Crystal  Space group  Case  Method  Remark  Result  experimental value
Cd4SeTe3  Cmmm  -  HSE  -  electronic DOS in a window of about ±0.2 eV centered on the Fermi energy 0.310 states/eV per atom  -
NbAl7  Fm-3m  -  r²SCAN  -  theoretical density 3.653 g/cm³; average nearest-neighbor distance 2.829 angstrom; a 8.002 angstrom; mean bond length between the Nb site and its 12 nearest neighbours 2.829 angstrom  -
Cu2Ti4SbP5  Fmm2  -  GGA-PBEsol  -  bulk modulus 140 GPa  -
La-Sc-Ni-Al compound LaScNi2Al2  P-3m1  -  MACE-MPA-0 (machine-learned potential)  without LO-TO splitting  highest optical phonon frequency at Γ 292 cm^-1  -
silver iron vanadium sulfide Ag2FeVS4  Amm2  on the lattice of Ag2FeSnS4  rev-vdW-DF2  -  magnetization M 0.13 μ_B/atom  -
copper indium gallium telluride Cu2InGaTe4  I-42m  +1.5% biaxial strain in the (001) plane  PET-MAD-S 1.6 (machine-learned potential)  -  strain energy per atom 2.221 meV per atom; mean in-plane normal stress in the tension-positive convention 0.807 GPa  -
PdCu3  Pmm2  -  HSE  doubtful: it includes the strain energy of another functional's geometry  enthalpy of formation -0.11 eV atom⁻¹  -
K-Ag compound KAg2  Imma  on the lattice of KIn2  HSE  -  calculated band gap Eg 0.00 eV  -
MgGaAlO4  Imma  -  GGA-PBEsol  without LO-TO splitting  highest optical phonon frequency at Γ 707 cm^-1  -
Sc2ZnSnO6  R3  -  r²SCAN  -  lowest zone-centre optic mode frequency (negative when imaginary) 113.3 cm^-1; average electronic part of the relative permittivity 4.292; long-wavelength refractive index n∞ averaged over polarisation directions 2.072; birefringence n∥ − n⊥ relative to the optic axis -0.053  -
Pb3STeSe  C2/m  -  B1WC  doubtful: it includes the strain energy of another functional's geometry  energy relative to the composition-weighted average of Pb3STe2 and Pb3SSe2 in their P-3m1 forms 13.88 meV per atom  -
Na-Mg-La compound NaMgLa2  Pmm2  -  HSE  -  electronic DOS in a window of about ±0.2 eV centered on the Fermi energy 0.747 states/eV per atom; average band velocity magnitude at EF 4.285 10⁵ m/s  -
barium silver germanide BaAgGe3  Fmm2  -  r²SCAN  -  lattice constant c 10.55 angstrom; theoretical density 6.676 g/cm³; average nearest-neighbor distance 2.823 angstrom; mean Ba–neighbor distance (18 nearest neighbors) 3.588 angstrom  -
Al4AsSb3  P-4m2  -  LDA  -  enthalpy of formation -0.23 eV atom⁻¹  -
zirconium carbide Zr3C2  C2/m  -  GGA-PBEsol  -  electronic DOS in a window of about ±0.2 eV centered on the Fermi energy 0.394 states/eV per atom; shear modulus (VRH average) 111.9 GPa; polycrystalline Young's modulus (Hill) 274.1 GPa; Voigt-Reuss-Hill Poisson ratio ν_VRH 0.225; polycrystalline longitudinal sound velocity 6.986 km s⁻¹; transverse elastic wave velocity in the polycrystal 4.161 km s⁻¹  -
Cd2Pb2SeTe3  R3m  -  HSE  -  conduction-band effective mass 0.61 m_0  -
ZrTi2CuN  P4/mmm  -  HSEsol+SOC  -  lowest zone-centre optic mode frequency (negative when imaginary) 104.7 cm^-1  -
RbKLaYO4  P2/m  -  SCAN  -  conduction-band effective mass 0.67 m_0  -
Al4NAs3  Pmm2  -  r²SCAN  -  cell volume per atom 19.0 Å³/atom  -
ScAu5  F-43m  on the lattice of YAu5  GGA-PBEsol  without LO-TO splitting  highest optical phonon frequency at Γ 237 cm^-1  -
PdCuIn2  Fm-3m  -  HSE  without LO-TO splitting  highest optical phonon frequency at Γ 138 cm^-1  -
magnesium mercury sulfide MgHgS2  R-3m  -  LDA  without LO-TO splitting  highest optical phonon frequency at Γ 390 cm^-1  -
RbScO2  P63/mmc  +2% uniaxial strain along [1-100]  GGA-PBEsol  -  cell volume per atom 14.5 Å³/atom  unstrained RbScO2 (P63/mmc): volume 14.63 Å³/atom (diffraction)
V2Pt  Fmmm  -  GGA-PBEsol  -  bulk modulus 243 GPa  -